Simulation summary

compound & space group & system & observed & functional & calculated smallest direct gap [eV] \\
\hline
monoclinic InGaPAs & Cm & (010)-oriented surface, 4.1 Å film & - & HSE06@PBE & 2.509 \\
monoclinic Zr2SnPtS8 & C2/m & 2D sheet, 1 layer & - & PBE0@PBE & 2.491 \\
monoclinic KO3Cl & - & (010)-oriented surface, 14.0 Å film & bulk KO3Cl (P21/m): band gap 8.0 eV (reflection and photoemission yield spectra) & PBE+D3 & 4.718 \\
monoclinic W2SSe2Te & Cm & 2D sheet, 2 layers & - & HSE06@PBE & 1.210 \\
zinc-blende HgSe & - & (110)-oriented surface, 11.1 Å film & bulk HgSe (F-43m): band gap 0.0 eV (zero-gap material) & RPBE & 0.400 \\
rhombohedral SnZnSe2 & R3m & 2D sheet, 2 layers & - & HSE06@PBE & 1.478 \\
monoclinic Ga5P2As2Sb & Cm & (010)-oriented surface, 8.0 Å film & - & PBE0@PBE & 2.538 \\
monoclinic ScAl5N6 & C2/m & (010)-oriented surface, 13.2 Å film & - & hybrid DFT (HSE06) & 2.052 \\
wurtzite CdS & P63mc & (10-10) surface, 18.1 Å film & bulk CdS (hexagonal, P63mc): band gap 2.42 eV & PBE0@PBE & 2.878 \\
α-MgCl2 & R-3m & sheet, 1 layer & bulk MgCl2 (R-3m): band gap 9.2 eV & HSE06@PBE & 7.452 \\
tetragonal ordered Ge0.5Si0.5O2 & P-421m & - & - & PBE0@PBE & 6.044 \\
orthorhombic ordered W0.5Mo0.5S2 & Pmma & 2D sheet, 2 layers & bulk W0.5Mo0.5S2 (alloy, P63/mmc): smallest direct gap 1.85 eV (photoluminescence) & PBE0@PBE & 2.892 \\